First-principles data

When InRuSc2 (space group P4/mmm) (at 6 GPa) is calculated with r²SCAN, the V/N is 18.3 Å³/atom. As measured, InRuSc2 (P4/mmm) at ambient pressure has a volume of 19.23 Å³/atom (293 K, diffraction).